Q: What does DFT-PBE give for ε-FeSi-type NiSi (uniaxial strain ε = +2.4% along [111])?
A: The density of states within about 0.2 eV of the Fermi energy is 0.351 states/eV per atom.

Q: What does PBE+D3(BJ) give for SbVAs2F2 in P-6m2 (under biaxial strain of -4.5% in the (0001) plane, other dimensions fixed)?
A: The density of states within about 0.2 eV of the Fermi energy is 0.430 states/eV per atom, the energy relative to the unstrained structure is 49.92 meV/atom and the mean in-plane stress σ<sub>∥</sub> (positive = tensile) is -11.24 GPa.

Task: estimate the MACE-MPA-0 (machine-learned potential) result for lanthanum scandium titanium oxide (La<sub>2</sub>ScTiO<sub>6</sub>) in Fm-3m (remark: without LO-TO splitting).
Answer: highest optical phonon frequency at Γ 745 1/cm

Task: estimate the DFT-PBEsol result for Al3PAs2 in Imm2.
Answer: computed minimum vertical band gap 1.458 eV

Task: estimate the DFT-PBE result for Ge<sub>2</sub>SiN<sub>4</sub> in I-42d (+3% axial strain along [100] at fixed cross-section) (remark: doubtful).
Answer: energy relative to the unstrained structure 8.686 meV/atom

Task: estimate the DFT (r2SCAN) result for IrNiGeSi in Pmc2<sub>1</sub> (remark: doubtful: it includes the strain energy of another functional's geometry).
Answer: heat of formation -0.42 eV atom⁻¹

Task: estimate the PW91 result for an ultrathin sheet of zirconium tin selenide (ZrSnSe<sub>4</sub>) (-1.2% in-plane biaxial strain).
Answer: computed VBM–CBM gap 0.00 eV

Q: What does DFT-PBE give for L12 NbCo3 in Pm-3m (remark: without LO-TO splitting)?
A: The highest optical phonon frequency at Γ is 254 1/cm.

Q: What does MACE-MPA-0 (machine-learned potential) give for beta-CrPO<sub>4</sub> (under biaxial strain of -1.5% in the (001) plane) (remark: not the ground state)?
A: The atomic volume is 10.6 A^3/atom.
In experiments on unstrained CrPO4 (Imma), the volume is 11.74 Å³/atom (diffraction).

Task: estimate the DFT-PBEsol result for GaAl2B2As5 in Imm2 (-2% uniaxial strain along [100]) (remark: without LO-TO splitting).
Answer: highest optical phonon frequency at Γ 613 1/cm

Q: What does DFT (r2SCAN) give for titanium nickel silicide (Ti<sub>7</sub>NiSi<sub>8</sub>) in Pm?
A: The density of states within about 0.4 eV of the Fermi energy is 0.525 states/eV per atom.

Task: estimate the DFT-PBEsol result for aluminum indium antimonide (AlInSb<sub>2</sub>) in P3m1.
Answer: density of states within about 0.4 eV of the Fermi energy 0.407 states/eV per atom

Task: estimate the WC result for CdHg2Se3 in P3m1.
Answer: computed VBM–CBM gap 0.00 eV

Task: estimate the PET-MAD-S 1.6 (machine-learned potential) result for zirconium tungsten carbide (ZrWC) in Fmmm.
Answer: atomic volume 13.2 A^3/atom

Q: What does DFT (LDA) give for GaVC2 in P3m1 (remark: doubtful: it includes the strain energy of another functional's geometry)?
A: The heat of formation is 0.48 eV atom⁻¹.

Q: What does DFT-PBE give for TaNbGe<sub>2</sub>Si<sub>4</sub> in Pmmm (under an applied pressure of 2.5 GPa)?
A: The density of states within about 0.2 eV of the Fermi energy is 0.385 states/eV per atom.

Task: estimate the DFT (LDA) result for WMoSe<sub>2</sub>Te<sub>2</sub> in P3m1 (remark: doubtful: it includes the strain energy of another functional's geometry).
Answer: heat of formation -0.40 eV atom⁻¹

Q: What does r²SCAN+rVV10 give for CdSnO2 in P4mm?
A: The atomic volume is 16.6 A^3/atom.

Task: estimate the DFT-PBEsol result for calcium titanium oxide (CaTiO<sub>3</sub>) in P4mm (remark: doubtful).
Answer: harmonic mean of the directional hole effective masses 1.381 m_0

Q: What does DFT-PBE give for copper zirconium phosphide (Cu<sub>2</sub>ZrP<sub>2</sub>) in P-3m1 (+2.4% axial strain along [0001] at fixed cross-section)?
A: The density of states within about 0.2 eV of the Fermi energy is 0.153 states/eV per atom.

Task: estimate the optB86b-vdW result for hafnium platinum sulfide (HfPtS<sub>4</sub>) in P2/m (under biaxial strain of +1% in the (100) plane).
Answer: computed minimum vertical band gap 0.930 eV

Q: What does DFT (r2SCAN) give for ScAlSi2O7 in C2?
A: The transverse elastic wave velocity in the polycrystal is 4.854 km/s and the Debye temperature from elastic constants is 739.3 K.

Task: estimate the DFT (LDA) result for SrCoCO2 in P4/mmm.
Answer: density of states within about 0.2 eV of the Fermi energy 0.704 states/eV per atom, spin polarization ratio near the Fermi energy -42.30 % and largest local spin magnetic moment μ<sub>spin</sub> 0.552 μB

Q: What does DFT (LDA) give for cadmium magnesium selenide (CdMgSe<sub>2</sub>) in P-6m2?
A: The computed VBM–CBM gap is 0.00 eV.